When Ni₂SnBi (space group P-3m1) (4/4 SL) is calculated with DFT (PBEsol), the V/N is 17.8 Å³/atom. We ran GFN1-xTB (tight binding) on GaAlP₂ (space group P-4m2) and found that its V/N is 21.9 Å³/atom. When L10 CoPt (1/1 SL) is calculated with PET-OMat-S (machine-learned potential), the V/N is 13.4 Å³/atom. In the lab, CoPt (P4/mmm) shows a volume of 13.34 Å³/atom (diffraction). When iron monoboride (space group Pnma) is calculated with MACE-MPA-0 (machine-learned potential), the V/N is 7.8 Å³/atom. Experiment gives it a volume of 8.23 Å³/atom (300 K, diffraction).